Calculated properties

Calculations on Pb7S2Se5 (space group R-3m) with PBE yield a calculated minimum direct band gap of 0.443 eV.
Calculations on trigonal IrCuAl (space group P3m1, #156) (constrained to the CoCuAl lattice) with PBEsol yield a mean nearest-neighbour distance of 2.457 Å and an avg. NN distance at the Ir site (12 neighbors) of 2.585 Å.
Calculations on tetragonal HfNbZrTiO8 (space group I-4, #82) (+3.6% (001) biaxial strain) with PBE yield a (001) out-of-plane strain of -2.314 %.
With GFN1-xTB (tight binding), we obtain for SnGe (space group R-3m) a mean atomic volume of 29 A^3/atom.
With PBEsol, we obtain for tetragonal Co2ScSi2 (space group I4/mmm, #139) a mean atomic volume of 13 A^3/atom.
Calculations on rhombohedral Ge2SiC (space group R3m, #160) with PBE yield a calculated bandgap of 0.0 eV.
With r2SCAN+SOC, we obtain for trigonal Ca3SiSe (space group P3m1, #156) a mean atomic volume of 29 A^3/atom.
With GLLB-SC, we obtain for ferroelectric LiTaO3 (space group R3c) (+2.4% biaxial strain in the (0001) plane) (remark: doubtful) an effective mass of electrons of 1.27 m_e.
With PBE, we obtain for tetragonal ScYN2 (space group P4/mmm, #123) (remark: without LO-TO splitting) a highest optical phonon frequency at Γ of 514 cm-1.
Calculations on rhombohedral RbLiTa2O6 (space group R3m, #160) with PBEsol yield a calculated minimum direct band gap of 2.539 eV.
With r2SCAN, we obtain for rhombohedral Be3Ti (space group R-3m, #166) (+2.4% strain along [11-20], no Poisson relaxation) a near-Fermi-level density of states (DOS, window half-width ≈ 0.4 eV) of 0.336 states/eV per atom, a spin polarisation near the Fermi level of 0.02 % and a maximum local spin moment of 0.761 μ_B.
With PET-OMat-S (machine-learned potential), we obtain for YInSc2O6 (space group R32) a mean atomic volume of 13 A^3/atom.
With MACE-MPA-0 (machine-learned potential), we obtain for orthorhombic PbSrHfSnO6 (space group Pmmm, #47) a mean atomic volume of 14 A^3/atom.
Experimentally, GeO2 (P42/mnm) has a = 4.395, c = 2.859 Å (rutile) and a density of 6.239 g/cm³ (α, tetragonal, 293 K). Calculations on rutile GeO2 (space group P42/mnm, #136) with PBE yield an a-axis length of 4.486 Å, a lattice constant c of 2.908 Å, a mass per unit volume of 5.937 g/cm³, a mean nearest-neighbour distance of 1.901 Å, a min. Ge–1NN distance of 1.901 Å and a longest center-to-vertex distance in the Ge coordination polyhedron of 1.948 Å.
With WC, we obtain for monoclinic Ta2Nb2Si3Ge (space group Pm, #6) (-1.5% (001) biaxial strain) a calculated bandgap of 0.0 eV.
With HSE03, we obtain for Li4YNbN4 (space group P2/m) a calculated bandgap of 1.7 eV.
With GFN1-xTB (tight binding), we obtain for 4H-Ge ([1-100], [0001] shear strain component = +1.12%) a softest optical mode frequency at q = 0 (negative if unstable) of 41.22 cm-1.
With LDA, we obtain for rhombohedral InWO2 (space group R-3m, #166) (remark: doubtful) a mean magnitude of the group velocity on the Fermi surface of 6.548 10⁵ m/s.
Calculations on GaInSb2 (space group P3m1) (-2% biaxial strain in the (0001) plane) with PET-OMat-S (machine-learned potential) yield a mean atomic volume of 32 A^3/atom.
With RPBE, we obtain for cubic SiPd (space group F-43m, #216) a near-Fermi-level density of states (DOS, window half-width ≈ 0.2 eV) of 0.463 states/eV per atom and a mean magnitude of the group velocity on the Fermi surface of 9.326 10⁵ m/s.
Calculations on orthorhombic MgY2NiAu (space group Cmmm, #65) with PET-OMat-S (machine-learned potential) yield a mean atomic volume of 22 A^3/atom.
With PET-OMat-S (machine-learned potential), we obtain for Ti3CN2 (space group P21/m) (-3% biaxial strain in the (001) plane) a strain energy of 31.19 meV/atom and a mean in-plane stress (negative in compression) of -17.71 GPa.
Calculations on orthorhombic YSc2InN4 (space group Cccm, #66) with PBE yield a directional harmonic mean hole mass ⟨1/mh*⟩⁻¹ of 0.374 m_e.
When unstrained ZrTiO4 (alloy, Pbcn) is measured, the band gap is 3.65 eV (diffuse reflectance at room temperature). With PBE, we obtain for tetragonal ZrTiO4 (space group I-4m2, #119) (+2% (001) biaxial strain) a calculated bandgap of 2.1 eV.
With PBE0@PBE, we obtain for tetragonal Ga3P2As (space group P-4m2, #115) (under uniaxial strain of +1.5% in the [100] direction) a calculated bandgap of 2.6 eV.
With PBEsol, we obtain for Rb2Ni3S4 (space group Fmmm) (-2.25% uniaxial strain along [010]) an effective mass of electrons of 1.04 m_e.
Calculations on Mo3SiO4 (space group Imm2) with PBEsol yield a formation energy of -1.1 eV/atom.
Calculations on trigonal HgZnS2 (space group P3m1, #156) with Stillinger-Weber (force field) yield a mean atomic volume of 22 A^3/atom.
Calculations on monoclinic SnGeSb4Te8 (space group P2/m, #10) (under uniaxial strain of +0.75% in the [100] direction) with rev-vdW-DF2 yield a longest center-to-vertex distance in the Sb coordination polyhedron of 3.250 Å and an average Poisson strain of -0.248 %.
With HSE06@PBE, we obtain for In2GaAlS6 (space group P-6m2) (at 2 GPa) a calculated bandgap of 1.4 eV.
Calculations on a sheet of NbS2 (under an in-plane biaxial strain of +3%) with PBEsol yield a mean nearest-neighbour distance of 2.486 Å, a height difference Δz between the highest and lowest atoms of 3.052 Å, a min. S–1NN distance of 2.486 Å and a longest center-to-vertex distance in the S coordination polyhedron of 2.486 Å.
Calculations on tetragonal MnCo (space group P4/mmm, #123) (-3% (110) biaxial strain) with r2SCAN yield a total DOS at the Fermi energy of 0.968 states/eV per atom, a mean magnitude of the group velocity on the Fermi surface of 3.285 10⁵ m/s, a spin polarisation near the Fermi level of -10.39 % and a maximum local spin moment of 3.098 μ_B.